First-principles data

## triclinic C6H8ClNO2 [P-1]
r²SCAN+rVV10 results
volume: 9.1 Å³/atom
lab value: volume = 9.67 Å³/atom (200 K, diffraction)

## Cr3(P2O7)2 [P-1]
r²SCAN+U results
volume: 11.6 Å³/atom

## tetragonal ZnPtPd [I4mm]
r²SCAN results
volume: 14.3 Å³/atom

## orthorhombic Sn4Th3Li4 [Immm]
r²SCAN results
volume: 23.7 Å³/atom

## orthorhombic Zn2Pt2RhMgY3 [Amm2]
r²SCAN results
volume: 19.9 Å³/atom

## monoclinic Sn4Pt3Rh [P2/m]
r²SCAN results
volume: 20.0 Å³/atom

## triclinic TiKHF6 [P1]
r²SCAN results
volume: 14.4 Å³/atom

## Fr2SeCl6 [Fm-3m]
r²SCAN+rVV10 results
volume: 30.9 Å³/atom

## Sr2Ag3Ge [Pmm2]
r²SCAN results
volume: 25.9 Å³/atom

## tetragonal Ni12NbTi3 [P4/mmm]
r²SCAN results
volume: 11.6 Å³/atom

## monoclinic MnBa2I6 [P2_1/c]
r²SCAN+U+rVV10 results
volume: 39.9 Å³/atom

## CaLaCo4 [R3m]
r²SCAN results
volume: 16.5 Å³/atom

## YSiSe3 [P21/c]
r²SCAN results
volume: 24.5 Å³/atom

## tetragonal BaNa2SiS4 [I-42m]
r²SCAN+rVV10 results
volume: 24.2 Å³/atom

## RbSr2IO6 [R-3]
r²SCAN results
volume: 16.5 Å³/atom

## trigonal Bi2CaBa2 [P-3m1]
r²SCAN+rVV10 results
volume: 42.5 Å³/atom